{"formula": "WRb2O4", "sg": "C2/m", "xc": "HSE06, on the structure from r²SCAN", "optical dielectric constant ε_∞ calculated with HSE06": 2.49}
{"formula": "SrNaN", "sg": "P4/nmm", "xc": "HSE06, on the structure from rev-vdW-DF2", "optical dielectric constant ε_∞ calculated with HSE06": 5.88}
{"formula": "ZnCl2O8", "sg": "P21/c", "xc": "HSE06, on the structure from r²SCAN+rVV10", "optical dielectric constant ε_∞ calculated with HSE06": 2.47}
{"formula": "Cs2SbF7", "sg": "Fm-3m", "xc": "HSE06, on the structure from r²SCAN", "optical dielectric constant ε_∞ calculated with HSE06": 2.20}
{"formula": "AlLaCaO4", "sg": "I4mm", "xc": "HSE06, on the structure from r²SCAN", "optical dielectric constant ε_∞ calculated with HSE06": 3.77}
{"formula": "AlCsO2", "sg": "Fd-3m", "xc": "HSE06, on the structure from r²SCAN", "optical dielectric constant ε_∞ calculated with HSE06": 3.00}
{"formula": "WNa2O4", "sg": "C2/c", "xc": "HSE06, on the structure from r²SCAN", "optical dielectric constant ε_∞ calculated with HSE06": 3.11}
{"formula": "Na3PO4", "sg": "Pmn21", "xc": "HSE06, on the structure from r²SCAN+rVV10", "optical dielectric constant ε_∞ calculated with HSE06": 2.12}
{"formula": "ilmenite-type NbNaO3", "sg": "R-3", "xc": "HSE06, on the structure from r²SCAN", "optical dielectric constant ε_∞ calculated with HSE06": 3.57}
{"formula": "CsHfF5", "sg": "Cm", "xc": "HSE06, on the structure from r²SCAN", "optical dielectric constant ε_∞ calculated with HSE06": 2.26}
{"formula": "BeHg2BiF7", "sg": "P1", "xc": "HSE06, on the structure from r²SCAN", "optical dielectric constant ε_∞ calculated with HSE06": 3.08}
{"formula": "Tl3BO3", "sg": "P63/m", "xc": "HSE06, on the structure from r²SCAN", "optical dielectric constant ε_∞ calculated with HSE06": 5.19}
{"formula": "Re2BaO8", "sg": "I-4", "xc": "HSE06, on the structure from r²SCAN", "optical dielectric constant ε_∞ calculated with HSE06": 2.68}
{"formula": "alpha-GeTe", "sg": "R3m", "xc": "HSE06, on the structure from r²SCAN+rVV10", "optical dielectric constant ε_∞ calculated with HSE06": 31.87, "measured": "electronic permittivity = 36 (295 K)"}
{"formula": "SrICl", "sg": "Pnma", "xc": "HSE06, on the structure from r²SCAN+rVV10", "optical dielectric constant ε_∞ calculated with HSE06": 3.71}
{"formula": "KPt5C11N11", "sg": "C2", "xc": "HSE06, on the structure from r²SCAN", "optical dielectric constant ε_∞ calculated with HSE06": 3.11}
{"formula": "La2GeF2", "sg": "P-3m1", "xc": "HSE06, on the structure from r²SCAN", "optical dielectric constant ε_∞ calculated with HSE06": 9.04}
{"formula": "Sr2ZnO2Cl2", "sg": "I4/mmm", "xc": "HSE06, on the structure from r²SCAN+rVV10", "optical dielectric constant ε_∞ calculated with HSE06": 3.43}
{"formula": "Li2BeZnSb2", "sg": "P-4m2", "xc": "HSE06, on the structure from r²SCAN+rVV10", "optical dielectric constant ε_∞ calculated with HSE06": 12.32}
{"formula": "LiF", "xc": "HSE06, on the structure from r²SCAN", "optical dielectric constant ε_∞ calculated with HSE06": 1.97, "measured": "electronic permittivity = 1.92"}